Experimentally, MgGeN2 (Pna21) has a band gap of 4.28 eV (film, optical transmittance).
Q: What does HSE06@PBE give for orthorhombic magnesium germanium nitride [Pna21]?
A: The calculated energy gap is 4.3 eV.

Task: estimate the PBEsol result for ordered Si2.5Ge0.5C2 [Imm2] (under biaxial strain of -2.25% in the (001) plane, other dimensions fixed).
Answer: calculated energy gap 0.0 eV